* AlIrRuTi in P4mm, uniaxial [110] strain of +2%, laterally clamped: PBEsol min. optical phonon freq. at Γ (imag. as negative) 135.0 cm-1
* SiSn in Fm-3m: PBEsol density of states within about 0.2 eV of the Fermi energy 0.524 states/eV per atom, Fermi velocity averaged over the Fermi surface 12.91 10⁵ m/s, arithmetic mean of the Voigt and Reuss shear moduli 23.76 GPa, modulus of elasticity (Hill average) 64.44 GPa, energy per atom referenced to the P3m1 structure 126.3 meV per atom, Poisson's ratio νH in the Hill approximation 0.356
* AuZn2Ge2 in Ccc2: PBEsol+D3(BJ) computed energy band gap 0.0 eV
* C2GaSn in R-3m, P = 7.5 GPa: LDA+SOC density of states within about 0.2 eV of the Fermi energy 0.431 states/eV per atom, Fermi velocity averaged over the Fermi surface 6.450 10⁵ m/s
* CaZn3O4 in I-42m, +0.5% uniaxial strain along [100]: LDA cell volume per atom 13 Å³ per atom
* Mo3ReS8 in P-6m2, +2% equibiaxial strain in (0001): PBE+D3(BJ) ε⊥ (normal to the (0001) plane) -0.840 %
* zinc-blende InP in F-43m: SevenNet-0 (machine-learned potential) cell volume per atom 26 Å³ per atom; vs measured: volume = 25.03 Å³/atom (diffraction)
* Ag3Cu3Sn2 in Pm, +1% equibiaxial strain in (100): PBE cell volume per atom 17 Å³ per atom
* ordered PbSe0.5Te0.5 in Pm: r2SCAN unit cell dimension a 7.787 angstrom, cell parameter along the b axis 4.494 angstrom, c-axis lattice parameter 11.08 angstrom, density 7.977 g/cc, mean distance to the closest neighbouring atom 3.095 angstrom, ∠(a, c) of the conventional cell 90.04 degrees
* V3Co in Pm-3n, -0.8% biaxial strain in the (001) plane: SevenNet-0 (machine-learned potential) E(ε) − E(0) 0.907 meV per atom, mean in-plane stress σ∥ (positive = tensile) -1.483 GPa
* C3Si2Sn in P3m1: MACE-MPA-0 (machine-learned potential) min. optical phonon freq. at Γ (imag. as negative) 119.8 cm-1
* ordered Hf0.5Zr0.5S2, isolated sheet: r2SCAN computed energy band gap 1.6 eV